Computed values

When InAuMg [F-43m, #216] is calculated with r2SCAN, the shear modulus is 23 GPa and the Young's modulus is 63 GPa.
We ran r²SCAN+rVV10 on InBiS2 [Cmcm, #63] and found that its shear modulus is 14 GPa and its Young's modulus is 39 GPa.
When the (111) facet of TlPt5P [P4/mmm, #123] is calculated with RPBE, the adsorption energy of O by RPBE is 0.16 eV, the adsorption energy of C by RPBE is 1.89 eV and the adsorption energy of C less that of O by RPBE is 1.727 eV.
When CuLa3GeS7 [P6_3, #173] is calculated with the study of doping limits (r²SCAN, against HSE06's band edges), the n-type doping limit below the conduction-band bottom is 0.571 eV and the p-type doping limit above the valence-band top is 0.03 eV.
When PbCd11C12N24 [C2/m, #12] is calculated with B3LYP, the volume is 14.1 Å³ per atom.
When the (111) facet of Al2Ag2La [P4/nmm, #129] is calculated with r2SCAN, the work function is 3.67 eV.
We ran r2SCAN on Th4PrN5 [I4/m, #87] and found that its formation energy is -1.71 eV per atom.
When WYB4 [Pbam, #55] is calculated with HSE06, the calculated least direct gap is 0.55 eV and the calculated band gap with spin-orbit coupling is 0.43 eV.
When the (110) facet of Ga3IrTb [Pm-3m, #221] is calculated with r2SCAN, the surface energy is 1.24 J/m².
We ran r²SCAN+rVV10 on GeSbTe2Se [Cmc21] and found that its formation energy is -0.11 eV per atom.
When BiSc3S6 [Pnma] is calculated with r²SCAN+rVV10, without spin-orbit coupling, over all directions, the electron effective mass is 2.09 electron masses.
We ran r2SCAN on ZnMg3O4 [Pm-3m, #221] and found that its volume is 9.4 Å³ per atom.
We ran r2SCAN on Cu2LaSb2 [Cmcm, #63] and found that its adsorption energy of O by r2SCAN is -0.572 eV, its adsorption energy of OOH by r2SCAN is 2.23 eV and its adsorption energy of O less that of OOH by r2SCAN is -2.80 eV.
We ran HSE06 on LiCuIn2Se4 [I-4] and found that its calculated band gap is 1.56 eV. In the lab, LiCuIn2Se4 (alloy, I-42d) shows a band gap of 1.5 eV.
We ran r2SCAN on Bi3In3Zr10 [P-62m, #189] and found that its elongation of the equilibrium shape is 1, its flatness of the equilibrium shape is 1.03, its share of the equilibrium shape on its main form of face is 31.7 %, its mean surface energy of the equilibrium shape is 1.42 J/m², its formation energy of a 5 nm particle is -0.171 eV per atom and its sphericity of the equilibrium shape is 0.97.
We ran r2SCAN on the (101) facet of V3NbC2 [Imma, #74] and found that its surface energy is 2.82 J/m².